DFT results

When RbInSe [Cmcm] (+2% strain along [010], no Poisson relaxation) is calculated with MACE-MPA-0 (machine-learned potential), the lowest zone-center optical phonon frequency (negative if imaginary) is 38.82 cm-1.
We ran PBE0 on zincblende cadmium selenide (+3% uniaxial strain parallel to [110]) and found that its lowest zone-center optical phonon frequency (negative if imaginary) is 157.7 cm-1.
When zirconium disulfide [P6$_{3}$mc] (biaxially strained by -4.5% in the (0001) plane, cell otherwise fixed) is calculated with r2SCAN+D3(BJ), the lowest zone-center optical phonon frequency (negative if imaginary) is 28.24 cm-1.
When Al$_{2}$TaC$_{3}$ [P$\bar{3}$m1] (ε$_{biax}$ = +2% in the (10$\bar{1}$0) plane) is calculated with r2SCAN, the lowest zone-center optical phonon frequency (negative if imaginary) is -49.17 cm-1.
We ran PBEsol on Zn6ZrO8 [Fm-3m] and found that its lowest zone-center optical phonon frequency (negative if imaginary) is 40.12 cm-1 and its refractive index difference n$_{e}$ − n$_{o}$ is 0.000.
When Cd$_{3}$HgSe$_{4}$ [I$\bar{4}$2m] is calculated with Stillinger-Weber (force field), the lowest zone-center optical phonon frequency (negative if imaginary) is 85.99 cm-1.
When Al$_{4}$AsS$_{3}$ [I4/mmm] (+3.6% uniaxial strain parallel to [001]) is calculated with PBEsol, the lowest zone-center optical phonon frequency (negative if imaginary) is -79.81 cm-1.
When BaSrNF [R3m] is calculated with PET-MAD-S 1.6 (machine-learned potential), the lowest zone-center optical phonon frequency (negative if imaginary) is 82.87 cm-1.
When KSbS2 (C2/c) is measured, the thermal conductivity is 1.58 W/(m K) (300 K). When KSbS$_{2}$ [C2/c] is calculated with PBEsol, the lowest zone-center optical phonon frequency (negative if imaginary) is 53.87 cm-1, the average κ$_{L}$ at 300 K is 1.313 W/(m K) and the average κ$_{L}$ at 300 K (isotopically pure) is 1.317 W/(m K).
When CsSr$_{2}$F$_{5}$ [I4/mmm] is calculated with PBEsol, the lowest zone-center optical phonon frequency (negative if imaginary) is -50.24 cm-1, the average electronic part of the relative permittivity is 2.284, the zero-frequency electronic refractive index (directional average) is 1.511 and the refractive index difference n$_{e}$ − n$_{o}$ is -0.026.
When NiGe [P4/nmm] (-3% biaxial strain in the (110) plane) is calculated with HISS, the lowest zone-center optical phonon frequency (negative if imaginary) is 116.5 cm-1.
We ran MACE-MPA-0 (machine-learned potential) on Sr2Cr3As2O2 [I-4m2] and found that its lowest zone-center optical phonon frequency (negative if imaginary) is -80.99 cm-1.
We ran r2SCAN on MgZnSSe [R3m] (under 0.5 GPa) and found that its lowest zone-center optical phonon frequency (negative if imaginary) is 41.48 cm-1, its average electronic part of the relative permittivity is 4.918, its zero-frequency electronic refractive index (directional average) is 2.218 and its refractive index difference n$_{e}$ − n$_{o}$ is -0.042.
We ran PBEsol on RuAuZnSn [F$\bar{4}$3m] (remark: doubtful: differences from other cells or methods may come from unequal k-meshes, smearings or other settings) and found that its lowest zone-center optical phonon frequency (negative if imaginary) is 94.07 cm-1.
We ran PET-MAD-S 1.6 (machine-learned potential) on ScAuAg [I4mm] (-1% uniaxial strain parallel to [110]) and found that its lowest zone-center optical phonon frequency (negative if imaginary) is 105.8 cm-1.
We ran r2SCAN+rVV10 on SrIn$_{2}$I$_{4}$ [C2/m] (ε$_{biax}$ = -2.4% in the (010) plane) and found that its lowest zone-center optical phonon frequency (negative if imaginary) is 24.83 cm-1.